Cd3Mg2Te5 (I-4m2, #119) by HSE12 => calculated VBM–CBM gap 2.42 eV; vs observed: Cd0.6Mg0.4Te (alloy, F-43m): band gap = 2.35 eV (film, 5 K)
AlCdAsSe (R3m, #160), ε_biax = -3% in the (0001) plane by B3PW91 => calculated VBM–CBM gap 2.21 eV